{"compound": "B2 VRu", "experiment": "volume = 13.37 Å³/atom (diffraction)", "method": "HSE06", "atomic volume [Å3/atom]": 13.1}
{"compound": "Nb₄CdC₂As", "space_group": "P6̄m2", "method": "r2SCAN", "atomic volume [Å3/atom]": 15.2}
{"compound": "zinc metastannate", "space_group": "P4/mbm", "method": "MACE-MPA-0 (machine-learned potential)", "atomic volume [Å3/atom]": 12.2}
{"compound": "chalcopyrite zinc germanium arsenide", "space_group": "I4̄2d", "experiment": "volume = 22.40 Å³/atom (diffraction)", "method": "SevenNet-0 (machine-learned potential)", "atomic volume [Å3/atom]": 23.5}
{"compound": "beta-magnesium molybdate", "system": "uniaxially strained by +1.5% along [100]", "experiment": "unstrained MgMoO4 (C2/m): volume = 13.23 Å³/atom (293 K, diffraction)", "method": "HSE06", "atomic volume [Å3/atom]": 13.5}
{"compound": "Li₂ZnTi₃O₈", "space_group": "P2₁3", "system": "biaxially strained by -1.6% in the (001) plane", "method": "PET-MAD-S 1.6 (machine-learned potential)", "atomic volume [Å3/atom]": 10.2}
{"compound": "ScCr₂Ge₂", "space_group": "I4/mmm", "system": "biaxially strained by -0.5% in the (001) plane", "method": "PBEsol", "atomic volume [Å3/atom]": 15.5}
{"compound": "Y₄O₄IBr₃", "space_group": "I4mm", "method": "rev-vdW-DF2", "atomic volume [Å3/atom]": 21.3}